DFT results

Y2PtSi3 [P6/mmm] was studied in DFT-r2SCAN, where its enthalpy of formation equals -1.1 eV per atom. Within DFT-PBEsol, CuHgI₅K₂ [No. 42] is found to have an enthalpy of formation of -0.7 eV per atom. Ra2AcSbO6 [P-3m1] was studied in r2SCANh, where its enthalpy of formation equals -2.5 eV per atom. Within DFT-PBE, Nb₃Si [No. 82] is found to have an enthalpy of formation of -0.4 eV per atom. Within r2SCAN+D4, Cl₃PS [No. 160] is found to have an enthalpy of formation of -0.7 eV per atom. InIr₂Zn₂ [No. 164] was studied in DFT-r2SCAN, where its enthalpy of formation equals -0.1 eV per atom. BAsTe3 [R3c] was studied in r2SCAN+rVV10, where its enthalpy of formation equals 0.3 eV per atom. GaPaPt₂ [No. 194] was studied in DFT-r2SCAN, where its enthalpy of formation equals -1.0 eV per atom. FeIr₅Mn₄ [No. 83] was studied in DFT-r2SCAN, where its enthalpy of formation equals -0.4 eV per atom. F₃LiPd [No. 161] was studied in DFT-r2SCAN, where its enthalpy of formation equals -2.1 eV per atom. MgNaSb [No. 186] was studied in DFT-r2SCAN, where its enthalpy of formation equals -0.6 eV per atom. Within DFT-PBE, indium monoantimonide (InSb) is found to have an enthalpy of formation of -0.1 eV per atom. In the lab, it shows a formation enthalpy of -34.1 kJ/mol (298 K, tin solution calorimetry). CrNa₄PtSe₄ [No. 4] was studied in DFT-PBE, where its enthalpy of formation equals -0.8 eV per atom. MnTiF8 [Imm2] was studied in r2SCAN+U, where its enthalpy of formation equals -3.0 eV per atom. Within DFT-r2SCAN, Co₃NaO₆ [No. 12] is found to have an enthalpy of formation of -1.3 eV per atom. Within r2SCANh, AgHS [No. 76] is found to have an enthalpy of formation of -0.2 eV per atom. RbAlH4 [I41/amd] was studied in r2SCAN+rVV10, where its enthalpy of formation equals -0.3 eV per atom. BiCaIO₂ [No. 63] was studied in r2SCANh, where its enthalpy of formation equals -2.0 eV per atom. Within DFT-PBEsol, KHgBO3 [C2/c] is found to have an enthalpy of formation of -1.6 eV per atom. Within DFT-r2SCAN, HLaSiZr [No. 129] is found to have an enthalpy of formation of -0.7 eV per atom. Within r2SCANh, Ra₂S₄Si [No. 62] is found to have an enthalpy of formation of -1.8 eV per atom. Be₂Ir₃Sr [No. 191] was studied in DFT-r2SCAN, where its enthalpy of formation equals -0.4 eV per atom. Li₄Mg₃Sm [No. 63] was studied in DFT-r2SCAN, where its enthalpy of formation equals 0.0 eV per atom. Within r2SCAN+rVV10, F₂OOs [No. 36] is found to have an enthalpy of formation of -1.5 eV per atom.